Task: estimate the r2SCAN result for magnesium thioaluminate (I-4, no. 82).
Answer: volume 22.1 Å³/atom
As measured, MgAl2S4 (Pnma) has a volume of 19.10 Å³/atom (diffraction).

Q: What does r2SCAN give for La3CCl3 (I4_132, no. 214)?
A: The magnetic moment is 0.00 μB/atom.

Task: estimate the r²SCAN+rVV10 result for PbGeTeSe (R3m, no. 160).
Answer: volume 28.3 Å³/atom

Q: What does Boltzmann transport at a constant relaxation time (r²SCAN's bands fitted to HSE06's, with spin-orbit coupling) give for ordered SnTe0.5S0.5 (Pmn2_1, no. 31) (temperature: 900, bands: hse06, doping: 19)?
A: The Seebeck coefficient with 10¹⁹ holes per cm³ at 900 K from the bands alone is 353 μV/K, the conductivity mass with 10¹⁹ holes per cm³ at 900 K is 0.30 mₑ, the complexity factor with 10¹⁹ holes per cm³ at 900 K is 2.4, the peak power factor with holes at 900 K for 10 fs is 23.5 μW/(cm K²), the peak power factor with holes at 900 K for 10 fs along the best axis is 47.7 μW/(cm K²) and the ratio of the best axis's peak power factor with holes at 900 K to the worst axis's at that doping is 71.0.

Q: What does r²SCAN+rVV10 with the gap of HSE06, with independent particles give for BiWSbO6 (Pca2_1, no. 29)?
A: The film's extinction coefficient k at 193 nm is 1.83 and the film's refractive index n at 193 nm is 2.51.

Q: What does r2SCAN give for LaBeB3O7 (Pc)?
A: The bulk modulus is 178 GPa.

Q: What does r²SCAN, of the electrons alone, at long wavelengths give for SiTeO4 (P2_1/m, no. 11)?
A: The birefringence is 0.245 and the refractive index is 1.867.

Task: estimate the r²SCAN+U result for Tb2CrTaO7 (P4_122, no. 91) (temperature: 300).
Answer: share of the heat-carrying phonons' scattering that is by four-phonon collisions at 300 K by the Boltzmann equation in r2SCAN+U 20.1 % and free path beyond which half of the heat is carried at 300 K by the Boltzmann equation in r2SCAN+U 12.0 nm

Q: What does r2SCAN give for LiMg2AlS4 (I-42m, no. 121)?
A: The shear modulus is 22 GPa and the Young's modulus is 59 GPa.

Q: What does r2SCAN give for PtGe2O6 (P4_2/mnm, no. 136) (temperature: 300)?
A: The lattice thermal conductivity along c at 300 K by the Boltzmann equation in r2SCAN is 44.21 W/(m K) and the rise in the lattice thermal conductivity in r2SCAN at 300 K with one isotope of each element is 3.4 %.

Task: estimate the r²SCAN+rVV10, for the best-conducting or the mean polarisation result for TiSBr (Pmmn) (remark: above a zero of ε1 at 0.83 eV that is too damped to count).
Answer: energy of the lowest plasmon for the best-conducting or the mean polarisation 20.83 eV

Q: What does HSE06 give for KBa11Ru4H24O3F (P4/m, no. 83)?
A: The theoretical band gap is 3.41 eV.